First-principles data

1. InAl$_2$BP$_4$ (11-20) surface in P3m1, trigonal, thickness t = 9.4 Å: DFT (PBEsol) surface energy σ 0.39 J m-2
2. NiCu$_2$ (010) surface in Immm, orthorhombic, thickness t = 5.4 Å: DFT (PBEsol) (remark: doubtful) DOS within ~0.2 eV of E$_F$ 1.023 states/eV per atom
3. clinopyroxene MgGeO$_3$ in C2/c, monoclinic: DFT (PBE) unit-cell parameter a 9.719 Å, b lattice parameter 9.054 Å, c 5.228 Å, density 4.265 g cm⁻³, mean distance to the closest neighbouring atom 1.820 Å, β (conventional cell) 101.1 deg; vs measured: a = 9.604, b = 8.937, c = 5.16 Å (298 K, X-ray powder diffraction, on the paper's own axes); MgGeO3 (ilmenite, R-3): density = 4.97 g/cm³
4. SnGeSi in Cm, monoclinic: rSCAN (remark: doubtful: it includes the strain energy of another functional's geometry) E$_{form}$ 0.09 eV per atom
5. Ti$_2$Ni$_2$GeSi (100) surface in Pmn2$_1$, orthorhombic, thickness t = 3.7 Å: MACE-MPA-0 (machine-learned potential) surface energy σ 1.91 J m-2
6. WMoS$_2$Se$_2$ in Pm, monoclinic, 2D form, 1-layer-thick film: r2SCAN+D3(BJ) conduction band minimum below the vacuum level 3.96 eV
7. VCoCu in Imm2, (010) surface, 7.0 Å film: DFT (PBEsol) mean distance to the closest neighbouring atom 2.406 Å, distance between the top and bottom atomic planes of the slab 5.423 Å, minimum interatomic distance 2.332 Å
8. Si5C3Ge2 in Cm, neutral Ge-on-Si antisite (site 5 of 5), 30-atom cell: DFT (PBE) DOS within ~0.4 eV of E$_F$ 0.220 states/eV per atom
9. NbWMo in P3m1, trigonal, molybdenum-site silver (AgMo), 11.1% Ag substitution: vdW-DF DOS within ~0.4 eV of E$_F$ 0.646 states/eV per atom
10. GaAl$_2$P$_2$N (100) surface in Imm2, orthorhombic, thickness t = 7.2 Å: PBE0@PBE ionisation energy 6.11 eV
11. Cs$_2$GeCl$_6$ (111) surface in Fm-3m, cubic, thickness t = 22.8 Å: LAK ionisation energy 6.95 eV
12. Fe in Fm-3m, cubic: PET-OMat-S (machine-learned potential) G$_{Hill}$ 99.82 GPa, Hill-averaged Young's modulus 229.0 GPa, elastic stiffness coefficient c$_{11}$ 168.0 GPa, elastic stiffness coefficient c$_{12}$ 78.19 GPa, elastic stiffness coefficient c$_{44}$ 169.0 GPa, ν$_H$ 0.147; vs measured: Fe (Im-3m): Young's modulus = 207 GPa (annealed), Poisson's ratio = 0.279 (polycrystal); Fe (α, bcc, Im-3m): shear modulus = 84 GPa
13. AlN, film with its surfaces parallel to the (11-20) planes, ca. 11 Å thick: DFT (PBE) unit-cell parameter a 5.028 Å, b lattice parameter 5.432 Å, mean distance to the closest neighbouring atom 1.863 Å, out-of-plane distance between the outermost atoms 9.367 Å
14. Pb2FeTaO6 in P4/mmm: hybrid DFT (HSE06) (remark: not the ground state) largest local spin magnetic moment μ$_{spin}$ 4.038 μ_B; vs measured: Pb2FeTaO6 (alloy, R3m): ordered moment = 3.08 μB (for Fe, 10 K, neutron powder diffraction)
15. TaWS$_2$Se$_2$ in Pm, monoclinic, 2D form, 1-layer-thick film: DFT (PBE) (remark: doubtful) vacuum work function 5.45 eV
16. MgAl$_2$S$_2$Se$_2$ in I4$_1$md, tetragonal, neutral aluminum-site vacancy (VAl), supercell of 28 atoms: DFT (PBEsol) average outward relaxation of the first-neighbor shell around the defect 0.105 Å, maximum host-atom displacement 0.308 Å